Q: What does PBEsol give for D019 Fe3Ga?
A: The mean density of states in a window of roughly ±0.2 eV centred on EF is 0.771 states/eV per atom, the spin polarization P close to the Fermi level is 13.17 % and the maximum atom-resolved spin moment is 2.169 μB.
In the lab, Fe3Ga (Fm-3m) shows an ordered moment of 2.5 μB (for Fe).

Task: estimate the r2SCAN result for hexagonal ordered Ta0.5Nb0.5WP2 (P-6m2, No. 187).
Answer: mean density of states in a window of roughly ±0.2 eV centred on EF 0.429 states/eV per atom

Task: estimate the AM05 result for rhombohedral Ca2Pd3In (R-3m, No. 166).
Answer: mean density of states in a window of roughly ±0.2 eV centred on EF 0.435 states/eV per atom

Task: estimate the PBEsol result for cubic Ce3CrN (Pm-3m, No. 221) (remark: doubtful).
Answer: mean density of states in a window of roughly ±0.2 eV centred on EF 2.380 states/eV per atom and spin polarization P close to the Fermi level -17.20 %

Task: estimate the r2SCAN result for Hg4SSe3 (Pmmm) (remark: doubtful).
Answer: mean density of states in a window of roughly ±0.2 eV centred on EF 0.432 states/eV per atom

Q: What does r2SCAN give for tetragonal Y2BiO2 (I4/mmm, No. 139) (-2.4% equibiaxial strain in (100))?
A: The mean density of states in a window of roughly ±0.2 eV centred on EF is 0.121 states/eV per atom and the average of the two in-plane principal stresses (tension taken as positive) is -2.753 GPa.

Task: estimate the HSE06 result for tetragonal BaPtZn2Ga (I4mm, No. 107).
Answer: mean density of states in a window of roughly ±0.2 eV centred on EF 0.368 states/eV per atom

Q: What does r2SCAN give for AlNbMo4 (P-3m1)?
A: The mean density of states in a window of roughly ±0.2 eV centred on EF is 0.766 states/eV per atom.

Q: What does HISS give for B2 PdCu (Pm-3m, No. 221)?
A: The mean density of states in a window of roughly ±0.2 eV centred on EF is 0.177 states/eV per atom and the average Fermi velocity is 11.11 10⁵ m/s.

Q: What does HSE12s give for W3VCN (Imm2) (-3% biaxial strain in the (010) plane)?
A: The mean density of states in a window of roughly ±0.2 eV centred on EF is 0.256 states/eV per atom, the strain energy per atom is 59.13 meV per atom and the average of the two in-plane principal stresses (tension taken as positive) is -29.22 GPa.

Q: What does SCAN give for tetragonal NiAuSn4 (P4/mmm, No. 123)?
A: The mean density of states in a window of roughly ±0.2 eV centred on EF is 0.356 states/eV per atom.

Q: What does rVV10 give for 1T-tantalum ditelluride (P-3m1, No. 164)?
A: The mean density of states in a window of roughly ±0.2 eV centred on EF is 0.654 states/eV per atom and the average Fermi velocity is 4.711 10⁵ m/s.

Q: What does r2SCAN+D3(BJ)-ATM+SOC give for orthorhombic Ti3HfC3N (Amm2, No. 38) (lattice fixed to that of Ti3NbC3N)?
A: The mean density of states in a window of roughly ±0.2 eV centred on EF is 0.205 states/eV per atom.

Task: estimate the HSEsol result for MgScZr (I4mm).
Answer: mean density of states in a window of roughly ±0.2 eV centred on EF 0.484 states/eV per atom and average Fermi velocity 3.938 10⁵ m/s

Q: What does HISS give for tetragonal MnFe2Co3 (P4/mmm, No. 123)?
A: The mean density of states in a window of roughly ±0.2 eV centred on EF is 0.202 states/eV per atom, the spin polarization P close to the Fermi level is -5.95 %, the arithmetic mean of the Voigt and Reuss shear moduli is 124.3 GPa, the VRH Young's modulus is 286.6 GPa, the c11 is 267.7 GPa and the c12 is 79.70 GPa.

Q: What does TPSS give for cubic SrZn2Y (Fm-3m, No. 225)?
A: The mean density of states in a window of roughly ±0.2 eV centred on EF is 0.721 states/eV per atom and the average Fermi velocity is 4.302 10⁵ m/s.

Q: What does WC give for Ni2CuAl (P4/mmm)?
A: The mean density of states in a window of roughly ±0.2 eV centred on EF is 0.249 states/eV per atom.

Q: What does r2SCAN give for D1a WNi4 (uniaxially strained by -2% along [100])?
A: The mean density of states in a window of roughly ±0.2 eV centred on EF is 0.885 states/eV per atom, the strain energy per atom is 2.741 meV per atom and the stress along the uniaxial loading direction (positive for tension) is -3.708 GPa.

Q: What does HSE12s give for trigonal Cu2HfP2 (P-3m1, No. 164) (under 4 GPa pressure)?
A: The mean density of states in a window of roughly ±0.2 eV centred on EF is 0.075 states/eV per atom.

Task: estimate the MS-B86bl result for rhombohedral ordered In0.8Al0.2P0.2Sb0.8 (R3m, No. 160).
Answer: mean density of states in a window of roughly ±0.2 eV centred on EF 0.036 states/eV per atom

Q: What does TASK give for Ba2Rh2Zn (R-3m) (-0.8% biaxial strain in the (0001) plane)?
A: The mean density of states in a window of roughly ±0.2 eV centred on EF is 0.509 states/eV per atom.

Q: What does PBEsol+SOC give for orthorhombic Si2Ge3C (Imm2, No. 44) (+1.5% [010]/[100] shear strain)?
A: The mean density of states in a window of roughly ±0.2 eV centred on EF is 0.044 states/eV per atom.

Task: estimate the LDA result for rhombohedral GeSb2Se2Te2 (R-3m, No. 166) (+2% equibiaxial strain in (10-10)).
Answer: mean density of states in a window of roughly ±0.2 eV centred on EF 0.155 states/eV per atom, strain energy per atom 6.342 meV per atom and average of the two in-plane principal stresses (tension taken as positive) 1.823 GPa

Q: What does r2SCAN give for orthorhombic ordered W0.8Mo0.2 (Fmmm, No. 69)?
A: The mean density of states in a window of roughly ±0.2 eV centred on EF is 0.441 states/eV per atom.